Formula; Symmetry; System; Method; Result; measured
cubic Ca₆SiGeO₂; Fm-3m; -; LDA; E_form -1.75 eV/atom; -
cubic MgScIrRh intermetallic; F-43m; -; SevenNet-l3i5 (machine-learned potential); "longitudinal sound speed in the polycrystalline material 4.510 km/s; transverse acoustic velocity v_T in polycrystalline form 2.057 km/s; Debye temperature from elastic constants 273.6 K"; -
MnNbAl; P63/mmc; on the lattice of TiNbAl; TM; calculated energy band gap 0.00 eV; -
AuZn; Pnma; -; PBEsol; volume 16.2 Å³ per atom; AuZn (Pm-3m): volume = 15.48 Å³/atom (diffraction)